{"compound": "Fe3SbO4F3", "space_group": "R32, No. 155", "method": "PBE+U", "ΔH_f [eV atom⁻¹]": -1.94}
{"compound": "AlFeLa2O6", "space_group": "Fm-3m, No. 225", "method": "LAK", "remark": "doubtful: it includes the strain energy of another functional's geometry", "ΔH_f [eV atom⁻¹]": -3.25}
{"compound": "cubic sodium magnesium trifluoride", "method": "r2SCAN+rVV10", "ΔH_f [eV atom⁻¹]": -3.49, "lab value": "NaMgF3 (Pnma): formation enthalpy = -1716 kJ/mol (298 K)"}
{"compound": "Ga2MgP2", "space_group": "R-3m, No. 166", "method": "r2SCAN meta-GGA", "remark": "doubtful: it includes the strain energy of another functional's geometry", "ΔH_f [eV atom⁻¹]": -0.47}